| Compound | Space group | System | measured | Functional | Remark | Result |
|---|---|---|---|---|---|---|
| RuRh2Ga3 | P4/mmm, No. 123 | - | - | DFT (LDA) | - | formation energy per atom -0.62 eV atom⁻¹ |
| Ta2MoCO2 | Pm, No. 6 | cell parameters taken from Ta2MoCN2 | - | DFT-r2SCAN | - | average distance from each atom to its closest neighbor 2.024 Å; mean bond length between the O site and its 5 nearest neighbours 2.187 Å |
| LiIrS2 | P-3m1, No. 164 | - | - | PET-MAD-S 1.6 (machine-learned potential) | - | GH 45.60 GPa; Hill Young's modulus EH 114.7 GPa; elastic constant C11 179.4 GPa; elastic constant C12 55.05 GPa; elastic constant C13 43.22 GPa; elastic constant C33 100.5 GPa |
| LiNi2P2 | I4/mmm, No. 139 | - | volume = 13.04 Å³/atom (diffraction) | DFT-HSE06 | - | atomic volume 12.7 Å³/atom |
| Zn2Al | C2/m, No. 12 | - | - | DFT-r2SCAN | - | formation energy per atom 0.04 eV atom⁻¹ |
| Hg4Zn3Se2Te5 | R3m | - | - | GAM | - | atomic volume 34.1 Å³/atom |
| tungsten monocarbide | P21/m, No. 11 | - | WC (P-6m2): band gap = 0 eV (a metal, no gap) | DFT-HSE06 | - | calculated bandgap 0.00 eV |
| Heusler TiCu2Al | - | (110) plane strained biaxially by -1% | - | DFT-r2SCAN | without LO-TO splitting | highest Γ-point phonon frequency 312 cm^-1 |
| copper magnesium tin sulfide | I-4, No. 82 | - | Cu2MgSnS4 (I-4): band gap = 1.55 eV (film, optical absorption) | DFT-HSE06 | - | calculated direct gap Eg,dir 1.435 eV |
| ordered Ta0.5Nb0.5N | Fmmm, No. 69 | - | - | PET-OMAD-S (machine-learned potential) | - | atomic volume 12.5 Å³/atom |
| Sn6SiC | P3m1, No. 156 | - | - | PET-OMAD-S (machine-learned potential) | without LO-TO splitting | highest Γ-point phonon frequency 514 cm^-1 |
| AlB4N4P | R3m, No. 160 | strained +3.6% in shear between [11-20] and [1-100] | - | HISS | doubtful | calculated bandgap 0.61 eV |
| MnCu2Ga | Fm-3m | - | - | DFT-r2SCAN | - | density of states N(E) averaged over approximately EF ± 0.2 eV 0.303 states/eV per atom; ⟨vF⟩ 8.417 10⁵ m/s; electron spin polarization in an energy window around EF -9.79 %; highest spin moment of any atom 3.927 Bohr magnetons |
| Rb2TlI3 | Immm, No. 71 | (001) plane strained biaxially by -0.75% | - | HISS+SOC | - | atomic volume 47.7 Å³/atom |
| α-aluminum orthoarsenate | - | - | - | optB86b-vdW | - | calculated direct gap Eg,dir 4.400 eV |
| LuSc3B8 | P6/mmm | - | - | DFT-PBEsol | - | formation energy per atom -0.85 eV atom⁻¹ |
| Li2GeSSe2 | Cmc21 | - | - | DFT-r2SCAN | - | formation energy per atom -0.94 eV atom⁻¹ |
| SrHgAsH | P3m1, No. 156 | - | - | MACE-MPA-0+D3(BJ) (machine-learned potential) | - | elastic constant C44 34.68 GPa; Poisson's ratio νH in the Hill approximation 0.269; aggregate compressional wave velocity VP 3.461 km s⁻¹; aggregate shear-wave velocity VS 1.944 km s⁻¹; Debye temperature from elastic constants 234.2 K |
| ordered CuGaS0.5Te1.5 | C2, No. 5 | - | - | N12 | - | frequency of the lowest Γ-point optical mode (negative values denote imaginary frequencies) 59.92 cm^-1 |
| Mg2Al2Te4Se | P-3m1, No. 164 | [1-100] axis strained by +1%, remaining dimensions unchanged | - | ωB97X | - | calculated bandgap 5.76 eV |
| RbMg4P2Bi | P4/mmm, No. 123 | - | - | PET-OMat-S (machine-learned potential) | - | formation energy per atom -0.48 eV atom⁻¹ |
| Sr2CuO3 | Immm | +1.2% biaxial strain in the (001) plane | unstrained Sr2CuO3 (Immm): volume = 14.54 Å³/atom (diffraction) | DFT-r2SCAN | - | atomic volume 14.7 Å³/atom |
| La3O4I | P4/mmm | - | - | SG4 | - | frequency of the lowest Γ-point optical mode (negative values denote imaginary frequencies) 43.07 cm^-1; average high-frequency dielectric constant 4.867; long-wavelength refractive index n∞ averaged over polarisation directions 2.206; birefringence n∥ − n⊥ relative to the optic axis -0.164 |
| Cd5HgZn2Se8 | P3m1 | - | - | DFT-r2SCAN | - | electron band mass 0.08 mₑ |